Calculated properties

MACE-MPA-0 (machine-learned potential) predicts that Mg2Mn4S5Se (#156) has a lowest optical phonon at the zone centre (negative if imaginary) of 33.71 cm⁻¹.

PBEsol predicts that Sn2Ge3Si3 (P3m1) has a lowest optical phonon at the zone centre (negative if imaginary) of 37.26 cm⁻¹.

SevenNet-l3i5 (machine-learned potential) predicts that NaEuCd2 (P4/mmm) has a lowest optical phonon at the zone centre (negative if imaginary) of 41.87 cm⁻¹.

PET-OMAD-S (machine-learned potential) gives In3Al2NP4 (#160) a lowest optical phonon at the zone centre (negative if imaginary) of 40.09 cm⁻¹.

MACE-MPA-0 (machine-learned potential) predicts that MgCd2Sn3O6 (#156) has a lowest optical phonon at the zone centre (negative if imaginary) of -35.56 cm⁻¹.

SevenNet-0 (machine-learned potential) predicts that ordered Mg0.5Zn0.5F2 (#141) has a lowest optical phonon at the zone centre (negative if imaginary) of -158.2 cm⁻¹.

REBO (force field) predicts that a sheet of MoS2 (+0.5% uniaxial strain in its plane, at right angles to a shortest lattice vector) has a lowest optical phonon at the zone centre (negative if imaginary) of 282.3 cm⁻¹.

PBEsol gives SrAl2Ag (#123) a lowest optical phonon at the zone centre (negative if imaginary) of 84.73 cm⁻¹.

r2SCAN predicts that Ga2Al2PAs3 (P-4m2) (-1% biaxial strain in the (001) plane) has a lowest optical phonon at the zone centre (negative if imaginary) of 75.65 cm⁻¹, a mean electronic relative permittivity of 9.285 and a long-wavelength refractive index (mean over directions) of 3.047.

PBEsol gives ordered AlP0.5As0.5 (#31) a lowest optical phonon at the zone centre (negative if imaginary) of 86.80 cm⁻¹.

PET-OMAD-S (machine-learned potential) gives Pb4CdSe3Te2 (#8) a lowest optical phonon at the zone centre (negative if imaginary) of 34.40 cm⁻¹.

r2SCAN predicts that ThB12 (#225) (pressurized to 10 GPa) has a lowest optical phonon at the zone centre (negative if imaginary) of 264.7 cm⁻¹.

MACE-MPA-0 (machine-learned potential) gives Ni2CoPtAl4 (#123) a lowest optical phonon at the zone centre (negative if imaginary) of 66.26 cm⁻¹.

PBE gives Mg2Pb (#225) (under biaxial strain of -0.75% in the (001) plane) a lowest optical phonon at the zone centre (negative if imaginary) of 167.0 cm⁻¹.

SevenNet-l3i5+D3(BJ) (machine-learned potential) predicts that wurtzite CdS (#186) (under biaxial strain of +1% in the (10-10) plane) has a lowest optical phonon at the zone centre (negative if imaginary) of 34.43 cm⁻¹.

PBEsol predicts that Ba2H3NO6 (#189) (under biaxial strain of +1.2% in the (0001) plane) has a lowest optical phonon at the zone centre (negative if imaginary) of -45.58 cm⁻¹, a mean electronic relative permittivity of 2.949, a long-wavelength refractive index (mean over directions) of 1.717 and a birefringence (extraordinary less ordinary index) of -0.052. Experimentally, unstrained Ba2H3NO6 (P-62m) has a size of the birefringence of 0.08 (at 589.6 nm, retardation in a polarizing microscope).

MACE-MPA-0 (machine-learned potential) gives wurtzite BP (#186) (+3% uniaxial strain parallel to [11-20]) a lowest optical phonon at the zone centre (negative if imaginary) of 192.0 cm⁻¹.

PBEsol predicts that an atomically thin sheet of TaS2 has a lowest optical phonon at the zone centre (negative if imaginary) of 223.2 cm⁻¹.

PET-MAD-S 1.6 (machine-learned potential) predicts that LaCl3 (#176) (lattice fixed to that of LaBr3) has a lowest optical phonon at the zone centre (negative if imaginary) of 58.26 cm⁻¹.

PBE gives 1T-RhTe2 (#164) a lowest optical phonon at the zone centre (negative if imaginary) of 105.8 cm⁻¹.

MACE-MPA-0 (machine-learned potential) predicts that Ti2MoN3 (#71) has a lowest optical phonon at the zone centre (negative if imaginary) of -33.37 cm⁻¹.

MACE-MPA-0 (machine-learned potential) gives fluorite-type CoSi2 (Fm-3m) (+1.6% biaxial strain in the (001) plane, other dimensions held) a lowest optical phonon at the zone centre (negative if imaginary) of 290.7 cm⁻¹.

RPBE gives an atomically thin sheet of BiSbSe3 a lowest optical phonon at the zone centre (negative if imaginary) of 41.75 cm⁻¹.

PBE gives cubic SrZrO3 (Pm-3m) a lowest optical phonon at the zone centre (negative if imaginary) of -74.50 cm⁻¹, a mean electronic relative permittivity of 4.587, a long-wavelength refractive index (mean over directions) of 2.142 and a birefringence (extraordinary less ordinary index) of 0.000.

EAM (force field) predicts that TiPtAl2 (Fm-3m) has a lowest optical phonon at the zone centre (negative if imaginary) of 119.4 cm⁻¹.

PW91 predicts that CdHgTe2 (P3m1) has a lowest optical phonon at the zone centre (negative if imaginary) of 19.51 cm⁻¹.

r2SCAN predicts that NaSr2SiI (#99) (+2% uniaxial strain parallel to [001]) has a lowest optical phonon at the zone centre (negative if imaginary) of 45.38 cm⁻¹.

PBE gives HfO2 (#137) (under biaxial strain of +1.5% in the (001) plane) (remark: doubtful) a lowest optical phonon at the zone centre (negative if imaginary) of -61.67 cm⁻¹.

PBE predicts that In2S (Pn-3m) has a lowest optical phonon at the zone centre (negative if imaginary) of -196.7 cm⁻¹.

WC predicts that CdSc2S4 (#82) has a lowest optical phonon at the zone centre (negative if imaginary) of 66.71 cm⁻¹.

GFN1-xTB (tight binding) gives InN (under biaxial strain of -1.5% in the (10-10) plane) a lowest optical phonon at the zone centre (negative if imaginary) of 66.49 cm⁻¹.

PET-OMat-S (machine-learned potential) gives Ni3Si (Pm-3m) (+2.4% biaxial strain in the (111) plane) a lowest optical phonon at the zone centre (negative if imaginary) of 161.6 cm⁻¹.